Computed values

According to GGA-PBEsol, orthorhombic TiSiO4 (space group Cmmm) (-2.25% biaxial strain in the (010) plane, other dimensions held) has a calculated lowest direct bandgap of 1.036 eV.
According to HSE, PbAs2Se2Te2 (space group R-3m) has a calculated lowest direct bandgap of 0.552 eV.
According to PBE+D3(BJ), hexagonal Zn3Cs2N2Se (space group P6/mmm) (on the lattice of Cs2Zn3N2S) has a calculated lowest direct bandgap of 0.496 eV.
At the HSE06@PBE level, orthorhombic barium calcium hafnium oxide (BaCaHf2O6) (space group Pmm2) shows a calculated lowest direct bandgap of 5.618 eV.
At the PBE0@PBE level, Mg3ZnTe4 (space group P-43m) (+2% biaxial strain in the (111) plane) shows a calculated lowest direct bandgap of 3.057 eV.
At the GFN1-xTB (tight binding) level, trigonal ordered Sn0.2Si0.8C (space group P3m1) (at 1.5 GPa) shows a calculated lowest direct bandgap of 2.732 eV.
According to r²SCAN, rhombohedral GeZrO4 (space group R-3m) (on the lattice of HfZrO4) has a calculated lowest direct bandgap of 2.033 eV.
According to vdW-DF, tetragonal aluminum niobium oxide (AlNbO4) (space group P-4m2) has a calculated lowest direct bandgap of 2.045 eV.
At the HSE06@PBE level, monoclinic SnGeSi4N8 (space group Pm) (+2.4% uniaxial strain along [100]) shows a calculated lowest direct bandgap of 4.005 eV.
At the GGA-PBE level, rhombohedral scandium yttrium gallium nitride (Sc3YGaN5) (space group R3m) shows a calculated lowest direct bandgap of 1.264 eV.
According to LDA, rhombohedral Hf2Si3C5 (space group R3m) has a calculated lowest direct bandgap of 0.727 eV.
In experiments on Zr0.5Ti0.5O2 (alloy, Pbcn), the band gap is 3.65 eV (diffuse reflectance at room temperature). According to HSE, tetragonal ordered Zr0.5Ti0.5O2 (space group P-4m2) has a calculated lowest direct bandgap of 3.972 eV.
At the GLLB-SC level, orthorhombic tin hafnium oxide (SnHfO4) (space group Cmmm) shows a calculated lowest direct bandgap of 4.912 eV.
In experiments on BN (hexagonal layered, P63/mmc), the smallest direct gap is 6.36 eV (film, 300 K, photocurrent excitation spectroscopy). At the B3LYP level, wurtzite BN (at 2 GPa) shows a calculated lowest direct bandgap of 10.42 eV.
According to PBE+D3(BJ), trigonal ordered CdS0.75Se0.25 (space group P3m1) has a calculated lowest direct bandgap of 0.944 eV.
As measured, TiO2 (Pbca) has a band gap of 3.2 eV (brookite, direct). According to revTPSS, brookite TiO2 has a calculated lowest direct bandgap of 2.422 eV.
According to HSE, InAl3P2As2 (space group Pm) (+2.4% biaxial strain in the (001) plane, other dimensions held) has a calculated lowest direct bandgap of 1.746 eV.
According to r²SCAN, rhombohedral ordered Sn0.3Si0.7 (space group R3m) (remark: doubtful: the gap is so narrow that the bands may be crossed or inverted) has a calculated lowest direct bandgap of 0.050 eV.
According to GW (G0W0 from PBEsol), trigonal GaIn3Se3S (space group P3m1) (+0.8% biaxial strain in the (0001) plane) has a calculated lowest direct bandgap of 0.758 eV.
At the GW (G0W0 from PBE) level, hexagonal GaBN2 (space group P-6m2) shows a calculated lowest direct bandgap of 3.141 eV.
At the HSE06@PBE level, cubic lutetium calcium sulfide (Lu2CaS4) (space group Fd-3m) shows a calculated lowest direct bandgap of 3.713 eV.
According to HSE06@PBE, a 2D slab of Hf3S4Se2 (+1.5% biaxial strain in its plane) has a calculated lowest direct bandgap of 2.196 eV.
At the HSE level, tetragonal barium strontium hafnium oxide (BaSrHf2O6) (space group P4/mmm) shows a calculated lowest direct bandgap of 5.497 eV.
According to SCAN, rhombohedral AlBN2 (space group R3m) has a calculated lowest direct bandgap of 4.587 eV.